DFT results

| crystal | symmetry | case | functional | result | experiment |
|---|---|---|---|---|---|
| WAlO5 | C222_1 | - | HSE06+D3 | calculated band gap 1.5 eV | - |
| Ru3MnMg3Sb3O20 | Cmm2 | - | DFT (r2SCAN) | shear modulus 102 GPa; Young's modulus 261 GPa | - |
| MoCu3La4O12 | P6_3/mmc | - | r2SCAN+U | volume 15 Å³/atom | MoCu3La4O12 (Pm): volume = 14.90 Å³/atom (153 K, diffraction) |
| MgFeAs | P4/nmm | - | DFT (PBEsol) | calculated band gap 0.0 eV | - |
| InGd3O6 | R-3 | (12-32) surface | DFT (r2SCAN) | surface energy 1.3 J/m2 | - |
| AlPO4 | P4_2/mnm | - | DD-r2SCANH | calculated band gap 10.7 eV | AlPO4 (phase not stated): optical gap = 8.1 eV |
| HgPb2F6 | Cmce | - | DFT (r2SCAN) | volume 15 Å³/atom | - |
| Ti9Cs33O34 | R3 | - | r2SCAN+U | volume 28 Å³/atom | - |
| Be2Cu2O5 | Pmna | - | DFT (r2SCAN) | net moment 0.0 μB/atom | - |
| PdFe4Nb5 | C2/m | - | DFT (r2SCAN) | volume 15 Å³/atom | - |
| PaCmFe4 | P-3m1 | - | DFT (r2SCAN) | volume 16 Å³/atom | - |
| Al3Fe4 | I4/mmm | - | DFT (r2SCAN) | calculated band gap 0.0 eV | - |